Calculated properties

triclinic BaHfSnTe5 (space group P-1); DFT-r2SCAN; mean atomic volume 36.6 Å^3/atom
tetragonal B16Cr3MnTa4V12 (space group I4/m); DFT-r2SCAN; ρ 7.96 g cm⁻³; signed distance to the hull of all other phases (positive above) 101 meV/atom; cohesive energy 6.29 eV atom⁻¹; electronic DOS g(E_F) 0.39 per eV per atom
AgGeF3 (space group Pbca); DFT-r2SCAN; ρ 4.63 g cm⁻³; signed distance to the hull of all other phases (positive above) 30 meV/atom; cohesive energy 3.80 eV atom⁻¹
monoclinic FeO4Sb (space group P21/c); r2SCAN+U; bulk modulus 202 GPa
cubic In3MoO6 (space group Ia-3); r2SCAN+U; largest atomic magnetic moment 1.81 μB; saturation magnetization 0.00 T; lowest energy among non-FM spin configurations, referenced to FM -9 meV per magnetic atom
ZnPt3S4 (space group P-43n); r2SCAN+rVV10; formation energy from the elements -0.61 eV atom⁻¹
tetragonal C8MnTi5V2 (space group I4/mmm); DFT-r2SCAN; bulk modulus 274 GPa
rhombohedral Li2MnPd3 (space group R-3m); DFT-r2SCAN; net magnetic moment μ 0.00 μ_B/atom
rhombohedral GaO6Y3 (space group R-3), nonmagnetic calculation; r2SCAN+U; calculated E_g^dir 5.09 eV [measured: GaO6Y3 (Cmc21): band gap 5.49 eV (powder, UV-visible absorption)]
Ti3NbGe2 (space group P-62m); DFT-r2SCAN; formation energy from the elements -0.66 eV atom⁻¹
trigonal CuLi4N2Ni (space group P-3m1); DFT-r2SCAN; rigidity modulus 45 GPa; Young's modulus E 114 GPa
tetragonal Ba2MnO4 (space group I4/mmm); r2SCAN+U, by a search for non-collinear orders; total magnetic moment allowing for noncollinear order 0.00 μB per formula unit